Computed values

Task: estimate the SCAN result for orthorhombic TiGeO4 [Cmmm].
Answer: calculated direct band gap 1.700 eV

Task: estimate the GW (G0W0@LDA) result for CsCl-type CsBr [Pm-3m].
Answer: calculated bandgap energy 6.54 eV
When CsBr (Pm-3m) is measured, the band gap is 7.3 eV.

Q: What does PBEsol give for tetragonal ThGeSe [I4/mmm] (-1.2% uniaxial strain along [100])?
A: The calculated bandgap energy is 0.00 eV.

Task: estimate the PBEsol result for orthorhombic Sn2CGe [Pmn2_1] (at 1 GPa).
Answer: V/N 21.1 Å3/atom

Task: estimate the PBE+D2 result for hexagonal boron antimonide (BSb) [P-6m2].
Answer: V/N 20.9 Å3/atom

Q: What does PBEsol give for orthorhombic ZrNb2N3 [Immm] (+2% biaxial strain in the (001) plane, other dimensions held)?
A: The density of states within about 0.2 eV of the Fermi energy is 0.417 states/eV per atom, the elastic strain energy is 18.40 meV atom⁻¹ and the mean biaxial stress (tension positive) is 13.14 GPa.

Q: What does LDA give for TiS2 [P-3m1] (-1.2% uniaxial strain along [1-100])?
A: The V/N is 17.1 Å3/atom.
In the lab, unstrained TiS2 (P-3m1) shows a volume of 19.14 Å³/atom (diffraction).

Task: estimate the SevenNet-0 (machine-learned potential) result for monoclinic SnSiO4 [C2].
Answer: V/N 19.4 Å3/atom

Q: What does CHGNet 0.3.0 (machine-learned potential) give for monoclinic Ge3Si3N8 [Pm] (-1.5% uniaxial strain along [100])?
A: The elastic strain energy is 1.229 meV atom⁻¹ and the uniaxial stress (tension positive) is -2.197 GPa.

Q: What does vdW-DF give for trigonal Al2SeS [P-3m1]?
A: The calculated bandgap energy is 1.40 eV.

Task: estimate the PBE result for monoclinic SiSn [Cm] (+1.5% uniaxial strain along [010]).
Answer: V/N 27.7 Å3/atom

Q: What does PBEsol give for hexagonal KAs4O6I [P6/mmm] (+0.5% biaxial strain in the (0001) plane)?
A: The electron effective mass is 0.37 m_e.

Task: estimate the TPSS result for monoclinic Tl2ZnI4 [P2_1] (remark: doubtful: it includes the strain energy of another functional's geometry).
Answer: ΔHf -0.71 eV per atom

Task: estimate the PBE+D3(BJ) result for AlB7N8 [Pmm2] (remark: doubtful).
Answer: mh* (harmonic average over directions) 1.245 m_e

Q: What does LDA give for trigonal Ge4SnC3 [P3m1] (+1.5% biaxial strain in the (0001) plane)?
A: The density of states within about 0.2 eV of the Fermi energy is 0.147 states/eV per atom, the elastic strain energy is 5.887 meV atom⁻¹ and the mean biaxial stress (tension positive) is 4.228 GPa.

Q: What does LDA give for monoclinic MgZn2S3 [Cc] (+3.6% shear strain between [001] and [010])?
A: The calculated direct band gap is 2.393 eV.

Task: estimate the PBEsol result for orthorhombic La2PdNiGa4 [Amm2] (+1% uniaxial strain along [010]).
Answer: lattice constant a 4.208 Å, b 4.274 Å, lattice parameter c 17.82 Å, crystallographic density Dx 7.478 g/cc, mean nearest-neighbour distance 2.630 Å and shortest La–X distance (X in the first shell) 3.199 Å

Task: estimate the PET-OMat-S (machine-learned potential) result for hexagonal LaCeCu2Sn2 [P-6m2].
Answer: V/N 24.2 Å3/atom

Q: What does r²SCAN give for tetragonal Fe4CoPt5 [P4/mmm] (remark: doubtful: it includes the strain energy of another functional's geometry)?
A: The ΔHf is -0.29 eV per atom.

Task: estimate the PBE result for orthorhombic AgCuAu2Sn2 [Cmcm] (+2.4% biaxial strain in the (001) plane, other dimensions held).
Answer: density of states within about 0.4 eV of the Fermi energy 0.370 states/eV per atom and mean biaxial stress (tension positive) 3.703 GPa

Q: What does PBEsol give for ZrO2 [P42/nmc]?
A: The electron effective mass is 0.76 m_e.

Task: estimate the RPBE result for monoclinic CuAl3 [C2/m] (remark: without LO-TO splitting).
Answer: highest-frequency Γ mode without LO–TO splitting 349 1/cm

Q: What does GW (G0W0@PBE) give for La2O3 [P6/mmm] (started as P321)?
A: The calculated bandgap energy is 2.60 eV.
In the lab, La2O3 (P-3m1) shows a band gap of 5.4 eV (single crystal, optical absorption edge).

Q: What does PBEsol give for monoclinic SnGe5Se6 [Pm] (remark: doubtful: the gap is so narrow that the bands may be crossed or inverted)?
A: The calculated bandgap energy is 0.12 eV.